We ran rev-vdW-DF2 on a two-dimensional structure of C (R3̄m) (2 layers thick) (remark: doubtful) and found that its electron work function is 4.4 eV. Measurements on C (P63/mmc) find a work function of 4.8 eV (film, 7 layers, Kelvin probe force microscopy in ultra-high vacuum). We ran rev-vdW-DF2 on ordered W₀.₂₅Mo₀.₇₅C (Imm2) and found that its electronic density of states near the Fermi level (within about 0.2 eV) is 0.193 states/eV per atom. When a N atom occupying a C lattice site (NC) (site 2 of 4) in Ta₂ZrC₃ (P3̄m1) (site fraction 1/18) is calculated with SCAN (remark: doubtful: it includes the strain energy of another functional's geometry), the substitution energy is -1.5 eV. We ran MACE-MPA-0 (machine-learned potential) on neutral interstitial Cu (Cuᵢ) in 2H-PbI₂ (P3̄m1) (biaxially strained by -3% in the (0001) plane, supercell of 27 atoms, lead-rich) (remark: doubtful: it includes the strain energy of another functional's geometry) and found that its E_f is 1.3 eV.